Simulation summary

Calculations on BiISe (Pnma) with GLLB-SC yield a hole effective mass mh* harmonically averaged over directions of 1.078 m0.
With vdW-DF-C09, we obtain for CaO12Sr3W2Zn2 (P1) (remark: doubtful) a hole effective mass mh* harmonically averaged over directions of 0.893 m0.
Calculations on a 2D slab of BiSbSeTe2 (P2/m) (2 layers) with PBE+D3(BJ) yield a hole effective mass mh* harmonically averaged over directions of 0.233 m0.
With LDA, we obtain for Hf2S2TeSe (P-1) (remark: doubtful: the gap is so narrow that the bands may be inverted) a hole effective mass mh* harmonically averaged over directions of 0.360 m0.
Calculations on Al3GaInSb5 (Cm) with PBEsol yield a hole effective mass mh* harmonically averaged over directions of 0.114 m0 and a GaAl4Sb5–GaIn4Sb5 mixing energy (Imm2 endmembers as reference) of 2.692 meV/atom.
With r2SCAN, we obtain for Li2SbAsO6 (R3) (remark: doubtful) a hole effective mass mh* harmonically averaged over directions of 3.146 m0.
Calculations on a 2D slab of Sb4Se3Te3 with LDA yield a hole effective mass mh* harmonically averaged over directions of 0.794 m0.
With PBE, we obtain for AsMg3P (Cmme) a hole effective mass mh* harmonically averaged over directions of 0.482 m0.
Calculations on orthorhombic GeS (Pnma) with rev-vdW-DF2 yield a hole effective mass mh* harmonically averaged over directions of 0.444 m0. As measured, it has a hole mass of 1.59 m_e (orthorhombic layered, along b, 77 K, ARPES).
Calculations on BiSbSnTe4 (R3m) with revTPSS (remark: doubtful: the gap is so narrow that the bands may be inverted) yield a hole effective mass mh* harmonically averaged over directions of 0.072 m0.
With PBEsol+D3(BJ), we obtain for Hg2Mg2SSe3 (Fmm2) a hole effective mass mh* harmonically averaged over directions of 0.252 m0 and a MgHgS2–MgHgSe2 mixing energy (P-4m2 endmembers as reference) of 1.941 meV/atom.
Calculations on BaO6SrZr2 (Amm2) with rev-vdW-DF2 (remark: doubtful) yield a hole effective mass mh* harmonically averaged over directions of 1.308 m0.
With r2SCAN+D3(BJ), we obtain for SSeSr2 (P4/mmm) a hole effective mass mh* harmonically averaged over directions of 0.495 m0 and a SrSe–SrS mixing energy (Fm-3m endmembers as reference) of 14.23 meV/atom.
With PBE, we obtain for SnGeSi4O12 (C2) a hole effective mass mh* harmonically averaged over directions of 3.323 m0 and a SnSi2O6–GeSi2O6 mixing energy (C2/c endmembers as reference) of 7.492 meV/atom.
Calculations on Br2Cl3Cs2IPb2 (Pmm2) with PBE yield a hole effective mass mh* harmonically averaged over directions of 0.203 m0.
Calculations on AgCs6CuO2 (P-6m2) with LDA (remark: doubtful) yield a hole effective mass mh* harmonically averaged over directions of 6.794 m0.
With WC, we obtain for Cd2MgO4Zn (Pm) a hole effective mass mh* harmonically averaged over directions of 0.382 m0 and a MgZn3O4–MgCd3O4 mixing energy (Pm endmembers as reference) of 1.788 meV/atom.
Calculations on Cd4S4SeZn (Cm) with PW91 yield a hole effective mass mh* harmonically averaged over directions of 0.300 m0 and a Cd4ZnS5–Cd4ZnSe5 mixing energy (Cm endmembers as reference) of 3.049 meV/atom.
With PBE+D3(BJ), we obtain for Cl4Zr (P2/c) (remark: doubtful) a hole effective mass mh* harmonically averaged over directions of 1.812 m0.
Calculations on LaNaO6Zr2 (Imm2) with PBE (remark: doubtful) yield a hole effective mass mh* harmonically averaged over directions of 1.935 m0.
Calculations on a sheet of BiSbTe3 (R3m) (1 layer) with LDA+SOC (remark: doubtful: the gap is so narrow that the bands may be inverted) yield a hole effective mass mh* harmonically averaged over directions of 0.595 m0.
With PBE, we obtain for Cs2GeI6Pb (P4/m) a hole effective mass mh* harmonically averaged over directions of 0.157 m0, a G_Hill of 7.42 GPa, a polycrystalline Young's modulus (Hill) of 19.25 GPa, a highest Γ-point phonon frequency of the simulation cell of 108.7 cm⁻¹, a ν_VRH of 0.298 and a polycrystalline longitudinal sound velocity of 2.366 km/s.
Calculations on a 2D slab of MoTe4W (Pmma) (2 layers) with vdW-DF2 yield a hole effective mass mh* harmonically averaged over directions of 1.819 m0.
With GLLB-SC, we obtain for GaInSe2 (Cm) a hole effective mass mh* harmonically averaged over directions of 0.226 m0.